First-principles data

crystal  symmetry  case  functional  V/N [Å³/atom]  lab value
CsK2InCl4  #10  -  DFT (r2SCAN)  34.3  -
TiSnPtSe6  #156  -  SCAN+rVV10  23.4  -
ordered Mg0.5Cd0.5Te0.5S0.5  #6  -  TM  28.1  -
AgAlSTe  Cc  -  r²SCAN+D3(BJ)+SOC  25.1  -
ordered KSbS0.5TeSe0.5  #1  -  r²SCAN+SOC  36.8  -
Y2ScAlO6  #12  -  DFT-PBEsol  11.2  -
Pb2Fe2OS2F2  #139  (001) biaxial strain, ε = -1%  BEEF-vdW  17.0  -
ordered Sr0.5Ca0.5RhGe  #99  -  DFT (r2SCAN)  21.8  -
ScInS2  #194  -  DFT-PBEsol  21.4  -
Sc6IrRu3Tl2  #107  -  DFT-PBEsol  18.1  -
ZnInAlS4  #82  -  hybrid DFT (HSE06)  23.0  -
ordered Sc0.5Al0.5N  #160  12 GPa  PET-OMAD-S (machine-learned potential)  11.5  -
tellurium (Te)  #221  3 GPa  DFT (LDA)  30.0  Te (P3121) at ambient pressure: volume = 34.00 Å³/atom (diffraction)
Na4InI5  #71  -  DFT-PBEsol  34.5  -
In3GaP3Sb  Pmm2  -  SCAN0  25.6  -
PbGe2Te3  Cm  -  DFT-PBEsol  28.8  -
Ag2Au3Zn  #123  -  DFT (r2SCAN)  16.8  -
CaLaRu2Sn2  #99  (001) biaxial strain, ε = +1.5%  mBEEF  24.9  -
Rb2Li2ThO4  #12  (010) biaxial strain, ε = +2.25%  MACE-MPA-0 (machine-learned potential)  17.4  -
Ru2Ni4Al3Ge3  #139  -  hybrid DFT (HSE06)  12.3  -
GeSi5  #44  uniaxial strain ε = -2.25% along [010]  DFT-PBEsol  20.2  -
famatinite-type Cu3AsSe4  -  -  DFT (r2SCAN)  21.4  -
NbMnFeSn  F-43m  -  SCAN  14.1  -
ordered CdS0.375Se0.125Te0.5  #156  -  DFT-PBEsol  29.7  -